TaNbO5 [Pm, #6], ε_[001] = +1%, uniaxial by LDA => harmonic average of the effective mass of holes over crystal directions 1.948 mₑ, total energy per atom referenced to zero strain 0.539 meV atom⁻¹, uniaxial stress (tension positive) 1.422 GPa
lead hafnate [R3m, #160] by PET-OMat-S (machine-learned potential) => average volume per atom 14.6 A^3/atom [measured: PbHfO3 (Pbam): volume 14.10 Å³/atom (100 K, diffraction)]
hexagonal lithium peroxide [P63/mmc, #194], ε_[11-20] = +0.8%, uniaxial by HSE06@PBE => theoretical band gap 4.22 eV [measured: unstrained LiO (P63/mmc): optical gap 3.0 eV (powder, 295 K, UV/Vis diffuse reflectance)]
ordered Sc0.5In0.125Al0.25Ga0.125N [P2/m, #10], ε_[010] = -1%, uniaxial by PBEsol => longest N bond length in the first coordination shell 2.311 angstrom, mean lateral strain ε_lat 0.212 %
ordered InGa0.5Al0.5Se3 [R3, #146], +3% uniaxial deformation along [0001], cell otherwise fixed by r2SCAN => total energy per atom referenced to zero strain 7.311 meV atom⁻¹, uniaxial stress (tension positive) 3.305 GPa
tetragonal perovskite barium titanate, (110)-plane biaxial strain: +3% by PBE => a-axis length 4.031 angstrom, c lattice constant 4.354 angstrom, calculated density 5.479 g/cm^3, average nearest-neighbor distance ⟨d_NN⟩ 2.092 angstrom, minimum first-shell distance around Ba 2.806 angstrom, longest Ba bond length in the first coordination shell 3.102 angstrom [measured: unstrained BaTiO3 (P4mm): a = 4.01 Å, density 6 g/cm³ (300 K)]
rubidium hexafluoroplatinate(IV) [P-3m1, #164] by PBE => enthalpy of formation -2.17 eV/atom
SiGe11 [P3m1, #156] by PET-OMAD-S (machine-learned potential) => average volume per atom 22.5 A^3/atom
HfNbV2O8 [C2/m, #12], ↑↓↑↓ spin stacking of (110) planes by PBE => average volume per atom 11.3 A^3/atom
CdS [P63mc], on the lattice of CdSe by PBE => theoretical minimum direct band gap 0.788 eV [measured: unstrained CdS (greenockite, P63mc): band gap 2.4 eV]
NbMoGe2Si2 [F222], -2.25% uniaxial strain along [100] by r2SCAN => longest Si bond length in the first coordination shell 3.296 angstrom, mean lateral strain ε_lat 0.582 %
1T-HfS2 [P-3m1], +1.6% biaxial strain in the (0001) plane by PBE+D3(BJ) => average volume per atom 22.1 A^3/atom